PBEsol run on Al2Ga5NAs6 (Cm) finished: formation energy = -0.28 eV atom⁻¹
PBE run on NiCuPt (F-43m) finished: formation energy = 0.37 eV atom⁻¹
PBEsol run on mercuric sulfate (Pmn21) finished: formation energy = -1.10 eV atom⁻¹ [experimental value: formation enthalpy -707.4 kJ/mol (powder, standard thermochemical table)]
PET-OMat-S (machine-learned potential) run on MnGa6 (Cmcm) finished: formation energy = -0.03 eV atom⁻¹
PET-OMat-S (machine-learned potential) run on Mo2TaTi (P4/mmm) finished: formation energy = -0.10 eV atom⁻¹
vdW-DF-cx run on GeBi3SbS7 (P3m1) (remark: doubtful: it includes the strain energy of another functional's geometry) finished: formation energy = -0.48 eV atom⁻¹
LDA run on OsMgP2 (R3m) (remark: doubtful: it includes the strain energy of another functional's geometry) finished: formation energy = 0.05 eV atom⁻¹
rev-vdW-DF2 run on GeIn3SbSe7 (P3m1) finished: formation energy = -0.41 eV atom⁻¹
r2SCAN run on SnC6 (P6/mmm) (remark: doubtful: it includes the strain energy of another functional's geometry) finished: formation energy = 0.21 eV atom⁻¹
r2SCAN run on GeC (I-4m2) finished: formation energy = 0.88 eV atom⁻¹
AM05 run on BiTiO3 (R3m) (remark: doubtful: it includes the strain energy of another functional's geometry) finished: formation energy = -2.15 eV atom⁻¹
SevenNet-0 (machine-learned potential) run on Al2ScLuO6 (P4/mmm) finished: formation energy = -3.03 eV atom⁻¹
PBEsol run on ZrHf2GeSe8 (R3m) finished: formation energy = -0.78 eV atom⁻¹
PBE run on CuMo2 (P-3m1) (remark: doubtful: it includes the strain energy of another functional's geometry) finished: formation energy = 0.38 eV atom⁻¹
LDA run on nickeline (nickel arsenide) (remark: doubtful: it includes the strain energy of another functional's geometry) finished: formation energy = -0.26 eV atom⁻¹ [experimental value: formation enthalpy -72 kJ/mol (hexagonal, 298 K)]
PBE run on Ag4Ru (P-1) (remark: not the ground state; doubtful: it includes the strain energy of another functional's geometry) finished: formation energy = 0.44 eV atom⁻¹